Calculated properties

[MACE-MPA-0 (machine-learned potential)] YIn2Sc3O6 [C2/m]: formation energy = -2.2 eV per atom
[r2SCAN] Mg4ZnSe5 [R3m]: lowest zone-centre optic mode frequency (negative when imaginary) = 34.20 cm⁻¹
[HSE06] Hf2Al [P63/mmc]: formation energy = -0.3 eV per atom
[PBEsol0] PbTe [P63/mmc]: V/N = 34 A^3/atom [expt.: PbTe (Fm-3m): volume = 33.36 Å³/atom (120 K, diffraction)]
[rVV10] S [Cmme], external pressure of 8 GPa (remark: doubtful: the gap is so narrow that the bands may be crossed or inverted): computed band gap = 0.1 eV [expt.: S (native sulfur, Fddd) at ambient pressure: band gap = 2.6 eV (approximate)]
[HSE06] LiLa2AuO2Te2 [P-4m2]: formation energy = -2.2 eV per atom
[SevenNet-l3i5+D3(BJ) (machine-learned potential)] NaGeP [R3m] (remark: without LO-TO splitting): ω_max(Γ) = 377 cm⁻¹
[r2SCAN] BaZn2AgSi [I4mm], keeping the BaMg2AgSi lattice: N(E) within ~0.2 eV of EF = 0.412 states/eV per atom, ħω_p (directional average) = 4.442 eV, Drude ħω_p (ab-plane component) = 4.481 eV, bare c-axis plasma frequency ωp,c = 4.363 eV, mean ρ0 × λ over crystal directions = 17.32 10⁻¹⁶ Ω m², ρ0λ within the basal plane = 16.08 10⁻¹⁶ Ω m²
[PET-OMat-S (machine-learned potential)] ordered In2.5Ga0.5N2As [P1]: formation energy = 0.0 eV per atom
[HSE06] AlVO4 [C2/m]: cell parameter a = 11.61 angstrom, lattice parameter b = 3.590 angstrom, c-axis lattice parameter = 6.392 angstrom, volumetric mass density = 3.715 g/cc, average nearest-neighbor distance = 1.742 angstrom, angle between the a and c axes of the conventional cell = 107.7 deg
[PBEsol+DMFT] TiSi [P21/m]: maximum PM-phase persistent d-shell moment = 0.086 Bohr magnetons, maximum instantaneous local moment of a d shell = 1.642 Bohr magnetons, mass enhancement m*/m = 1.145
[revTPSS] ceria (CeO2) [Fm-3m]: V/N = 13 A^3/atom [expt.: volume = 13.18 Å³/atom (298 K, diffraction)]